Computed values

Al7Ga2P3As6 (space group Cm) was studied in GGA-PBEsol, where its minimum first-shell coordination distance d_min of As equals 2.437 Å and its first-shell As bond distance (max.) equals 2.457 Å. NbWV₂Ge₈ (niobium tungsten vanadium germanide) (space group Pmmm) was studied in PET-OMAD-S (machine-learned potential), where its K_0 equals 149 GPa. Within PBE+D3(BJ), beta-InSe is found to have a computed energy gap of 0.4 eV. Measurements on it find a band gap of 1.27 eV (300 K, optical absorption). Within GGA-PBE, In₃Ag₅O₄ (indium silver oxide) (space group Cmmm) is found to have a near-Fermi-level density of states (DOS, window half-width ≈ 0.4 eV) of 0.174 states/eV per atom.